DFT results

PBE+D3(BJ) run on ordered FeS0.5Se0.5 (space group P4mm), free-standing 2D crystal, 2-layer slab (remark: doubtful) finished: mean nearest-neighbour (NN) spacing = 2.189 Å, vertical height h between the lowest and highest atoms = 7.734 Å, mean layer spacing = 5.129 Å
PBEsol+SOC run on Ti, (0001) slab, thickness ~12 Å, Al replacing the outermost Ti atoms finished: calculated VBM–CBM gap = 0.00 eV
DFT (PBEsol) run on W2Ta3 (space group Fmmm), neutral W vacancy, 35-atom cell, Ta-rich finished: E_f = 4.06 eV
DFT (PBEsol) run on Si3CGe2 (space group P3m1), neutral C_i, 24-site supercell finished: DOS near EF (about ±0.4 eV) = 0.227 states/eV per atom
DFT (PBEsol) run on ordered In0.8Ga0.2P0.8As0.2 (space group Cm), (010)-oriented surface, t_film = 4.1 Å finished: surface formation energy = 0.55 J m⁻²
DFT (PBE) run on PdPtSi (space group F-43m) (remark: without LO-TO splitting) finished: maximum zone-center phonon frequency (no LO-TO splitting) = 312 cm^-1
r2SCAN+D3(BJ) run on ordered InTe0.5Se0.5 (space group R3m) finished: heat of formation = -0.54 eV per atom
DFT (PBEsol) run on CrMgO4 (space group Cmcm) finished: a = 5.474 Å, unit cell dimension b = 8.330 Å, c = 6.361 Å, ρ_calc = 3.212 g/cm^3, mean nearest-neighbour (NN) spacing = 1.713 Å, average distance between Mg and its 6 nearest neighbours = 2.088 Å [experimental value: a = 5.497, b = 8.368, c = 6.147 Å (diffraction, on the paper's own axes)]